Calculated properties

PBE+D3(BJ) predicts that HfZrTiTe6 in P3m1 (+1.5% biaxial strain in the (0001) plane, other dimensions held) has a near-Fermi-level density of states (DOS, window half-width ≈ 0.2 eV) of 0.379 states/eV per atom, an energy relative to the unstrained structure of 3.464 meV/atom and a mean biaxial stress (tension positive) of 1.353 GPa. MACE-MPA-0 (machine-learned potential) predicts that Sc3GaCdZnO8 in R3m has a compression modulus of 149 GPa. PBEsol gives PtGe3Se3Te in P4/mmm a near-Fermi-level density of states (DOS, window half-width ≈ 0.2 eV) of 0.305 states/eV per atom. MACE-MPA-0 (machine-learned potential) gives B19 TiAu in Pmma a volume per atom of 17.0 A^3/atom. Experimentally, TiAu (Pm-3m) has a volume of 17.23 Å³/atom (diffraction). PBE predicts that Bi3AlO6 in R3 has a lowest optical phonon frequency at Γ (imaginary shown as negative) of 70.78 cm-1. PBE gives AlGa3O6 in Cm (+3% uniaxial strain along [001]) (remark: doubtful) a hole conductivity effective mass (directional harmonic mean) of 3.763 m₀. LAK predicts that IrRu3O8 in Cmmm (-1% biaxial strain in the (010) plane) has a volume per atom of 10.7 A^3/atom. rev-vdW-DF2 gives yttrium niobate (YNbO4) in P2_1 (-2% biaxial strain in the (001) plane) a hole conductivity effective mass (directional harmonic mean) of 1.701 m₀. LDA predicts that GaInPAs in P3m1 (-2.4% biaxial strain in the (0001) plane) has a lowest optical phonon frequency at Γ (imaginary shown as negative) of 48.97 cm-1. PET-OMat-S (machine-learned potential) gives GaB2Al3Sb6 in P31m a lowest optical phonon frequency at Γ (imaginary shown as negative) of 51.58 cm-1. vdW-DF-cx predicts that AlAuO2 in P4/mmm has a ⟨vF⟩ of 2.163 10⁵ m/s. PBE predicts that lithium zinc nitride (LiZnN) in P4_2/mmc has a volume per atom of 10.1 A^3/atom. In experiments on LiZnN (F-43m), the volume is 9.67 Å³/atom (diffraction). vdW-DF predicts that Hf2LaKO6 in I-42m (+1.5% uniaxial strain along [001]) has a volume per atom of 14.4 A^3/atom. PW91 predicts that ScB2P3 in Cmcm (remark: doubtful) has a near-Fermi-level density of states (DOS, window half-width ≈ 0.4 eV) of 0.424 states/eV per atom. PBE gives ZnCdSeTe in R3m (remark: without LO-TO splitting) a maximum zone-center phonon frequency (no LO-TO splitting) of 195 cm-1. SevenNet-0+D3(BJ) (machine-learned potential) gives SnZnO2 in P4mm (remark: doubtful: it relaxed to a cell whose proportions differ from the given one's by over 8%) a volume per atom of 15.1 A^3/atom. rigid-ion Morse (force field) gives strontium zirconium oxide (SrZrO3) in Cmcm (-2.25% biaxial strain in the (001) plane, other dimensions held) an energy relative to the unstrained structure of 17.84 meV/atom and a mean biaxial stress (tension positive) of -9.563 GPa. MACE-MPA-0 (machine-learned potential) predicts that Ba2SrZr3O9 in Cmmm has a volume per atom of 15.2 A^3/atom. SevenNet-0 (machine-learned potential) gives vanadium dioxide (VO2) in I4/mmm (+3% uniaxial strain along [001], other dimensions held) an energy relative to the unstrained structure of 6.676 meV/atom and an axial stress under uniaxial loading (tensile positive) of 2.851 GPa. r²SCAN predicts that AlSc2N3 in Immm has a lattice parameter a of 3.067 Å, a b of 4.436 Å, a lattice parameter c of 9.191 Å, a ρ of 4.220 g/cm³ and an average distance from each atom to its closest neighbor of 2.129 Å. PBE+D3(BJ) gives Ti2Cl3I3 in Amm2 (+0.5% uniaxial strain along [100]) a total magnetic moment per atom of 0.04 μB per atom. TPSS predicts that PdPtCo2 in Cmmm (spins ferromagnetic) has a total magnetic moment per atom of 1.14 μB per atom. rev-vdW-DF2 predicts that Ni11Ge2Se4 in P4mm has a calculated energy gap of 0.00 eV. PET-MAD-S 1.6 (machine-learned potential) gives VZrSi2 in Immm a volume per atom of 15.7 A^3/atom.